{"compound": "PtS", "space_group": "P42/mmc", "system": "-1.6% biaxial strain in the (110) plane", "experiment": "unstrained PtS (P42/mmc): volume 18.36 Å³/atom (diffraction)", "method": "r2SCAN", "average volume per atom [Å³/atom]": 18.6}